Computed values

According to r2SCAN+rVV10, monoclinic C2H3CuN4S in P21/c, #14 has an average QTAIM charge of Cu of 0.73 e, an average QTAIM charge of C of 0.39 e, an average QTAIM charge of N of -0.47 e, an average QTAIM charge of H of 0.08 e and an average QTAIM charge of S of 0.13 e.
According to r2SCAN+rVV10, monoclinic Sn3Pb2S8 in C2/m, #12 has an energy separation ΔE to the next valence band of 0.44 eV.
According to r2SCAN, monoclinic HgCu2SiTeS3 in Cm, #8 has an average QTAIM charge of Cu of 0.48 e, an average QTAIM charge of Hg of 0.46 e, an average QTAIM charge of Si of 2.21 e, an average QTAIM charge of Te of -0.36 e and an average QTAIM charge of S of -1.09 e.
According to r2SCAN, alpha-lead dioxide in Pbcn, #60 has an average QTAIM charge of Pb of 2.19 e and an average QTAIM charge of O of -1.09 e.
According to r2SCAN, tetragonal Ru2Sc3Y in P4/mmm, #123 has a ρ × λ (worst axis) of 17.9 ×10⁻¹⁶ Ω m² and a spin polarization P of the electric current of 4 %.
According to r2SCAN, orthorhombic TiCuNaSeS2 in Cmcm, #63 has an ε1 at 633 nm of 2.2 and an ε″(633 nm) of 14.
At the r2SCAN+rVV10 level, triclinic C10H6F2N4 in P-1, #2 shows a number of 2p electrons per fluorine atom in filled states of 5.2 and a centre of gravity of the occupied F 2p states with respect to the top of the valence band of -7.24 eV.
According to r2SCAN+U shifted to the HSE06 gap, orthorhombic CrRb2F5 in Pnma, #62 has a lowest photon energy with direct absorption coefficient α_dir ≥ 1 μm⁻¹ of 6.27 eV, a calculated blueshift of the absorption onset from the bandgap of 0.52 eV, a lowest photon energy with direct absorption coefficient α_dir ≥ 10 μm⁻¹ of 6.90 eV, a direct absorption coefficient at 589 nm of 0.00 per μm and a theoretical maximum power conversion efficiency of a 0.5 μm thick solar cell from direct absorption of 0.0 %.
At the r2SCAN level, cubic IrMgLi2 in P-43m, #215 shows a reflectance (λ = 450 nm) of 61 %, a reflectance (λ = 550 nm) of 64 %, a reflectance (λ = 633 nm) of 68 % and a reflectance (λ = 650 nm) of 68 %.
According to r2SCAN+U, orthorhombic RuNiBi2O8 in Cmmm, #65 has a total magnetic moment per atom of 0.00 μ_B/atom.
At the r2SCAN+rVV10 level, rhombohedral PbK3Rb3Br8 in R-3m, #166 shows a K quadrupolar coupling magnitude of 0.858 MHz, a max. NQR freq. (K) of 0.445 MHz, a Vzz at the Pb nucleus of 0.84 ×10²¹ V/m² and an asymmetry parameter η of the Pb EFG tensor of 0.00.
At the r2SCAN level, hexagonal Ni12Gd2As7 in P-6, #174 shows a normalized first moment of the occupied As 4s projected density of states about EF of -12.57 eV, a number of 4p electrons per arsenic atom in filled states of 3.8 and a normalized first moment of the occupied As 4p projected density of states about EF of -4.98 eV.
According to HSE06, monoclinic AlCeK2Si4O12 in C2/c, #15 has a calculated band gap Eg of 3.57 eV.
At the r2SCAN+rVV10 level, orthorhombic Ni2TaSb2 in Pnma, #62 shows an electronic density of states at the Fermi level N(EF) of 0.50 per eV per atom.
According to r2SCAN shifted to the HSE06 gap, orthorhombic Ca5Ge2P6 in Pbam, #55 has a calculated blueshift of the absorption onset from the bandgap of 0.37 eV, a lowest photon energy with direct absorption coefficient α_dir ≥ 10 μm⁻¹ of 2.18 eV, a direct absorption coefficient at 589 nm of 8.6 per μm and a theoretical maximum power conversion efficiency of a 0.5 μm thick solar cell from direct absorption of 10.5 %.
At the HSE06 level, nickel orthosilicate olivine shows a maximum magnitude of the atomic-sphere moment μ(Ni) of 1.73 μB and a maximum magnitude of the atomic-sphere moment μ(O) of 0.10 μB. In the lab, Ni2SiO4 (Pnma) shows an ordered moment of 2.08 μB (for Ni, the larger of two sites' moments, at 2 K, by neutron diffraction, on a powder).